DFT results

We ran HSE06 hybrid DFT on cubic B6O13Zn4 [#217] and found that its calculated smallest direct band-gap energy E_g,dir is 5.66 eV. When B6O13Zn4 (I-43m) is measured, the band gap is 5.82 eV (powder, absorption spectroscopy).
When Zr10Al3Sb3 [P-62m] is calculated with r2SCAN meta-GGA, the mean atomic volume is 21.7 Å³/atom.
We ran RPBE on the orthorhombic Cu5Ni5Y2(1 0 0) surface [#47] (ISPIN = 1) and found that its E_surf is 1.45 J m⁻².
When rhombohedral Br2Gd2S [#166] is calculated with r2SCAN+rVV10, the mean atomic volume is 26.7 Å³/atom.
We ran the study of a defect (r2SCAN, along one configuration coordinate) on Al-site Hg (Hg_Al) in orthorhombic ordered GaAl2O5 [#58] and found that its defect emission linewidth (FWHM) at T = 300 K is 0.98 eV and its defect Huang-Rhys factor S is 18.6.
When hexagonal dizirconium silicide [#189] is calculated with r2SCAN meta-GGA, the K_0 is 130 GPa.
When the (110) surface of NiTa2O6 [P42/mnm] is calculated with r2SCAN+U+rVV10, the electron affinity E_ea calculated with a semilocal XC functional is 4.61 eV and the ionisation energy I at the semilocal level is 8.00 eV.
When the monoclinic Ca2MoO6Ta(1 1 2) surface [#14] is calculated with r2SCAN+U+rVV10, the E_surf is 1.76 J m⁻².